We ran EV93 on defect chalcopyrite MnGa2S4 and found that its highest spin moment of any atom is 4.325 μ_B.
When anhydrous copper nitroprusside (FeCuC5N6O) (-1.2% biaxial strain in the (001) plane) is calculated with HSE06, the highest spin moment of any atom is 0.787 μ_B, the elastic strain energy is 3.154 meV/atom and the half-trace of the in-plane stress tensor (compression negative) is -2.189 GPa.
When PuCl3 (P63/m, no. 176) (+4.5% biaxial strain in the (0001) plane) is calculated with GGA-PBEsol, the highest spin moment of any atom is 4.730 μ_B, the elastic strain energy is 13.43 meV/atom and the half-trace of the in-plane stress tensor (compression negative) is 1.729 GPa.
When ErAlO3 (R-3c) is calculated with r²SCANh, the highest spin moment of any atom is 2.963 μ_B.
We ran SCAN+rVV10 on Fr2MnCdBrCl5 (Cm, no. 8) and found that its highest spin moment of any atom is 4.523 μ_B.
We ran HSE06 on Ba2LaRuO6 (R-3) (-1.5% biaxial strain in the (0001) plane) (remark: not the ground state) and found that its highest spin moment of any atom is 1.877 μ_B, its elastic strain energy is 3.864 meV/atom and its half-trace of the in-plane stress tensor (compression negative) is -2.544 GPa. Experiment gives unstrained Ba2LaRuO6 (P-1) an ordered moment of 1.96 μB (powder, for Ru, neutron diffraction).
When ZrVS4 (P2/m, no. 10) is calculated with HSE06+D3(BJ), the highest spin moment of any atom is 1.071 μ_B.
We ran vdW-DF2 on ordered MgScMo0.5W0.5O4 (C2/m, no. 12) (-0.75% uniaxial strain along [010]) (remark: not the ground state; doubtful: the run may have ended in a false, metastable or unconverged electronic or spin state) and found that its highest spin moment of any atom is 0.042 μ_B.
When MnTa2O6 (C2/m, no. 12) is calculated with GGA-PBEsol, the highest spin moment of any atom is 4.203 μ_B.
When ZnNiO2 (Pmmm, no. 47) is calculated with N12, the highest spin moment of any atom is 1.255 μ_B.
We ran TASK on InGeCrF6 (P3, no. 143) (-1.5% uniaxial strain along [11-20]) and found that its highest spin moment of any atom is 3.054 μ_B.
We ran LAK on FeN4 (P-1, no. 2) and found that its highest spin moment of any atom is 0.000 μ_B.
When Sc2CuO4 (P4/ncc) is calculated with HISS (remark: not the ground state), the highest spin moment of any atom is 0.701 μ_B.
When MoGaOBr4 (C2, no. 5) (on the lattice of MoGaOCl4) is calculated with r²SCAN+rVV10, the highest spin moment of any atom is 0.831 μ_B.
When Sr2RuAlO6 (Fm-3m, no. 225) (+1.5% biaxial strain in the (001) plane, other dimensions held) is calculated with HSE12s (remark: not the ground state), the highest spin moment of any atom is 1.877 μ_B, the elastic strain energy is 6.846 meV/atom and the half-trace of the in-plane stress tensor (compression negative) is 6.289 GPa.
We ran OFR2 on HoCo3B2 (P6/mmm) (+3% uniaxial strain along [11-20]) and found that its highest spin moment of any atom is 3.759 μ_B. Experimentally, unstrained HoCo3B2 (phase not stated) has an ordered moment of 5.08 μB (for Ho, 4.5 K, neutron diffraction).
When TaMnCrS6 (Cm, no. 8) is calculated with r²SCAN-L, the highest spin moment of any atom is 3.032 μ_B.
We ran LDA on NiC2N2SeS (Cm) (+3% uniaxial strain along [010]) and found that its highest spin moment of any atom is 1.234 μ_B.
We ran rVV10 on Mo2OF8 (C2/m, no. 12) (remark: doubtful: two programs disagree under rVV10) and found that its highest spin moment of any atom is 0.583 μ_B.
We ran HSE06 on TiV2MoO6 (R3, no. 146) (-2.4% biaxial strain in the (11-20) plane) (remark: doubtful) and found that its highest spin moment of any atom is 2.307 μ_B.
We ran PBEsol+U on MgVO3 (Cmcm, no. 63) (-0.8% biaxial strain in the (100) plane) and found that its highest spin moment of any atom is 1.034 μ_B.
We ran BLYP+D3 on α-oxygen (O) (at 4.5 GPa) and found that its highest spin moment of any atom is 1.000 μ_B.
We ran r²SCAN on In2MnMgF6 (Fm-3m, no. 225) and found that its highest spin moment of any atom is 4.452 μ_B.
When HgMn3SeTe3 (P3m1, no. 156) (on the lattice of HgZn3SeTe3) is calculated with HSE06, the highest spin moment of any atom is 4.614 μ_B.